Computed values

CaZrTi2O7 [C2]
functional: DFT (PBEsol)
formation energy: -3.23 eV/atom
expt.: CaZrTi2O7 (zirconolite, C2/c): formation enthalpy -3713.8 kJ/mol (298.15 K, oxide melt solution calorimetry)

PbSnSb2O8 [C2/m]
functional: DFT (PBEsol)
formation energy: -1.36 eV/atom

MoPt2Co [Cmcm]
functional: DFT (PBEsol)
formation energy: -0.21 eV/atom

Al3S2 [R-3m]
functional: MACE-MPA-0 (machine-learned potential)
formation energy: -0.41 eV/atom

nickel diselenide [No. 194]
functional: optB86b-vdW
remark: doubtful: it includes the strain energy of another functional's geometry
formation energy: -0.13 eV/atom
expt.: NiSe2 (Pa-3): formation enthalpy -108.78 kJ/mol

NiCo4RuTi4 [No. 123]
functional: DFT-LDA
remark: doubtful: it includes the strain energy of another functional's geometry
formation energy: -0.40 eV/atom

YCaSe2 [No. 123]
functional: AM05
formation energy: -1.98 eV/atom

Sn3Se5Te [No. 146]
functional: rev-vdW-DF2
formation energy: -0.29 eV/atom

ScYSb [No. 129]
functional: WC
formation energy: -0.95 eV/atom

Zr6CSb [No. 148]
functional: SevenNet-0 (machine-learned potential)
formation energy: -0.42 eV/atom

IrGe [No. 194]
functional: DFT (PBEsol)
formation energy: -0.27 eV/atom
expt.: IrGe (Pnma): formation enthalpy -66.2 kJ/mol (by direct synthesis calorimetry)

CoV [No. 129]
functional: HSE06 hybrid DFT
remark: doubtful: it includes the strain energy of another functional's geometry
formation energy: -0.20 eV/atom

Zr4Te3SeH4I4 [No. 160]
functional: r2SCAN+rVV10
formation energy: -1.11 eV/atom

Ge5S2Se2Te [No. 12]
functional: SCAN+rVV10
remark: doubtful: it includes the strain energy of another functional's geometry
formation energy: -0.14 eV/atom

CaZn7O12 [Im-3]
functional: r2SCAN meta-GGA
formation energy: -1.13 eV/atom

Cu5Ta [No. 65]
functional: r2SCAN+D3(BJ)-ATM
formation energy: 0.17 eV/atom